First-principles data

When AgLi8 [I4/mmm] is calculated with DFT (r2SCAN) (remark: doubtful), the volume is 18 Å³ per atom.
We ran DFT (LDA) on neon (Ne) [Fm3̄m] and found that its volume is 14 Å³ per atom.
When the V-Mo compound VMo₈ [I4/mmm] is calculated with DFT-PBEsol, the volume is 15 Å³ per atom.
When C₃H₆NSb [C2/c] (pressure: 3 GPa) is calculated with BEEF-vdW, the volume is 11 Å³ per atom. In the lab, C3H6NSb (C2/c) at ambient pressure shows a volume of 12.48 Å³/atom (173 K, diffraction).
We ran MACE-MPA-0 (machine-learned potential) on Sr3PbSn2O9 [P-3m1] and found that its volume is 15 Å³ per atom.
When indium bismuthide (InBi) [Fm3̄m] is calculated with DFT-PBEsol, the volume is 30 Å³ per atom. Experimentally, InBi (P4/nmm) has a volume of 29.88 Å³/atom (diffraction).
We ran PET-OMat-S (machine-learned potential) on the Zr-Ga compound ZrGa [Cmcm] and found that its volume is 19 Å³ per atom. As measured, ZrGa (I41/amd) has a volume of 19.20 Å³/atom (diffraction).
When ThSi2-type yttrium disilicide is calculated with HISS, the volume is 19 Å³ per atom. In the lab, YSi2 (P6/mmm) shows a volume of 17.53 Å³/atom (diffraction).
When MgNi2B2 [I4/mmm] is calculated with hybrid DFT (HSE06), the volume is 10 Å³ per atom.
We ran HSE06+D3 on perfluoropentacene (C₂₂F₁₄) [C2/m] (pressure: 8 GPa) and found that its volume is 10 Å³ per atom. In experiments on C22F14 (C2/m) at ambient pressure, the volume is 12.50 Å³/atom (diffraction).
When sodium uranium fluoride (Na₂UF₈) [I4/mmm] is calculated with DFT (r2SCAN), the volume is 14 Å³ per atom.
When cesium magnesium fluoride (CsMgF₃) [Pm3̄m] (relaxed from Pm-3m) is calculated with DFT (r2SCAN), the volume is 15 Å³ per atom.
We ran PET-OMat-S (machine-learned potential) on sodium thallium tantalum selenide (NaTl₂TaSe₄) [I4̄2m] and found that its volume is 31 Å³ per atom.
When barium aluminum titanium oxide (BaAl₂TiO₆) [R3̄] (R3̄ atomic arrangement with 33% mixed pairs) is calculated with DFT (r2SCAN), the volume is 14 Å³ per atom.
We ran DFT (r2SCAN) on Rb3Cs3Cd6AsP5 [P31m] (-2.25% uniaxial strain along [1-100]) and found that its volume is 31 Å³ per atom.
When CF₂OS [P2₁/c] is calculated with r2SCAN+D3(BJ), the volume is 15 Å³ per atom.
When GdAgSe2 [I41md] (at 3 GPa) is calculated with DFT-PBEsol, the volume is 23 Å³ per atom.
We ran DFT-PBEsol on Mn5Ga2Ge [I-4m2] (+1% biaxial strain in the (001) plane) (remark: not the ground state) and found that its volume is 12 Å³ per atom.
We ran rVV10 on C₂N₂Te₃ [Pnma] and found that its volume is 26 Å³ per atom.
When TaPb2 [Fddd] is calculated with DFT-PBEsol, the volume is 24 Å³ per atom.
We ran hybrid DFT (HSE06) on potassium hexafluorobromate (KBrF₆) [R3̄m] and found that its volume is 16 Å³ per atom.
When Cs₄AuI₂Cl [P1̄] is calculated with PET-MAD-S 1.6 (machine-learned potential), the volume is 52 Å³ per atom.
We ran DFT (r2SCAN) on the Ta-Cu compound Ta₃Cu₅ [P4/mmm] (+2.4% biaxial strain parallel to (001)) and found that its volume is 14 Å³ per atom.
We ran SOGGA11 on vanadium dioxide (VO₂) [Pa3̄] and found that its volume is 9 Å³ per atom. When VO2 (P21/c) is measured, the volume is 9.79 Å³/atom (diffraction).